DFT results

crystal	symmetry	functional	DOS within ~0.2 eV of E_F [states/eV per atom]	Fermi-surface average of v_F [10⁵ m/s]	spin polarization around the Fermi energy [%]	maximum atom-resolved spin moment [μ_B]	measured
CoPd	#221	DFT-LDA	1.662	2.363	-80.81	1.819	Co0.5Pd0.5 (alloy, Fm-3m): ordered moment = 1.97 μB (for Co, magnetic diffuse neutron scattering)